First-principles data

We ran hybrid DFT (HSE06) on orthorhombic Ca3MgO4 (Cmmm, #65) and found that its calculated Eg is 5.61 eV. We ran DFT (r2SCAN) on the 151Eu Mössbauer spectrum of orthorhombic EuF6Th (Cmme, #67) and found that its isomer shift (IS) at the Eu site relative to EuF3 is -15.6 mm/s, its Eu quadrupole coupling constant is 8.64 mm/s, its Vzz(Eu) is 6.87 ×10²¹ V/m² and its quadrupole asymmetry parameter for europium is 0.46. We ran r²SCAN+rVV10 on monoclinic FPS3 (Pc, #7) and found that its energy separation ΔE to the next valence band is 0.00 eV. We ran DFT (r2SCAN) on Mn6Sn2CN (P4/mmm) and found that its 3d-projected electron count per Mn site in the occupied bands is 5.6, its mean energy of the filled manganese 3d states measured from the Fermi level is -3.24 eV, its 5s-projected electron count per Sn site in the occupied bands is 1.6, its mean energy of the filled tin 5s states measured from the Fermi level is -8.43 eV, its 5p-projected electron count per Sn site in the occupied bands is 3.3 and its mean energy of the filled tin 5p states measured from the Fermi level is -3.65 eV. When high-pressure uranium trioxide is calculated with DFT (r2SCAN), the mean U Bader volume is 14.3 Å^3 and the mean O Bader volume is 13.2 Å^3. When orthorhombic GeLa2Te (Pmmn, #59) is calculated with r²SCAN+rVV10, the resistivity–mean free path product along the worst axis is 383 ×10⁻¹⁶ Ω m². We ran DFT (r2SCAN) on orthorhombic AcErO3 (Pnma, #62) (remark: 4f levels left out) and found that its calculated Eg^dir is 5.13 eV, its calculated Eg (with SOC) is 5.02 eV and its calculated SOC-corrected minimum direct gap is 5.08 eV. When triclinic C12H12Cl2N2O3 (P-1, #2) is calculated with r²SCAN+rVV10, the minimum H–N interatomic distance is 1.03 Å, the minimum C–H interatomic distance is 1.08 Å, the minimum C–O interatomic distance is 1.21 Å, the nearest-neighbour N–N distance is 1.29 Å, the minimum C–N interatomic distance is 1.32 Å and the nearest-neighbour C–C distance is 1.38 Å. When Ag2CdSnBr6 (R3) is calculated with r²SCAN+rVV10, the ΔE_hull is 42 meV/atom, the cohesive energy is 2.70 eV per atom, the calculated density is 5.35 g/cm³ and the E_form (SOC) is -0.689 eV per atom. When orthorhombic Au3Si (Pmmn, #59) is calculated with DFT (r2SCAN), the mean Au Bader volume is 19.5 Å^3 and the mean Si Bader volume is 12.1 Å^3. We ran DFT (r2SCAN) on hexagonal Ga2S3 (gallium(III) sulfide) (P6_122, #178) and found that its rate of change of the band gap with pressure is 117 meV/GPa, its calculated volumetric deformation potential of the energy gap is -4.50 eV, its calculated dE_g^dir/d ln V is -4.50 eV and its modulus of hydrostatic compression is 38.5 GPa. In experiments on Ga2S3 (Cc), the bulk modulus is 47 GPa (powder, high-pressure X-ray diffraction). We ran DFT (r2SCAN) on cubic La3Ni6Zn2 (Im-3m, #229) and found that its Fermi-level DOS projected onto La 5d orbitals (per eV per La atom) is 0.84, its Fermi-level DOS projected onto La 4f orbitals (per eV per La atom) is 0.078, its Fermi-level DOS projected onto Ni 3d orbitals (per eV per Ni atom) is 0.31 and its Fermi-level DOS projected onto Zn 3d orbitals (per eV per Zn atom) is 0.009. When orthorhombic Fe2IrNi5 (Pbam, #55) is calculated with DFT (r2SCAN), the minimum Fe–Ni interatomic distance is 2.47 Å, the nearest-neighbour Ni–Ni distance is 2.50 Å and the minimum Ni–Ir interatomic distance is 2.54 Å. When orthorhombic BaNiO5Tm2 (Pnma, #62) is calculated with hybrid DFT (HSE06) (remark: 4f levels left out), the calculated Eg^dir is 3.40 eV. When tetragonal K2MoNpO6 (I4/mmm, #139) is calculated with r²SCAN+U, the mean Bader charge on potassium atoms is 0.85 e, the mean Bader charge on neptunium atoms is 2.81 e, the mean Bader charge on molybdenum atoms is 2.43 e and the mean Bader charge on oxygen atoms is -1.16 e. We ran DFT (r2SCAN) on monoclinic N6Na3Pa2Ta (C2/m, #12) and found that its Vzz(Pa) is 68.0 ×10²¹ V/m², its quadrupole asymmetry parameter for protactinium is 0.02, its Vzz(Ta) is 14.2 ×10²¹ V/m², its quadrupole asymmetry parameter for tantalum is 0.01, its abs(CQ) for Ta is 1087 MHz and its highest nuclear quadrupole resonance frequency of tantalum is 233 MHz.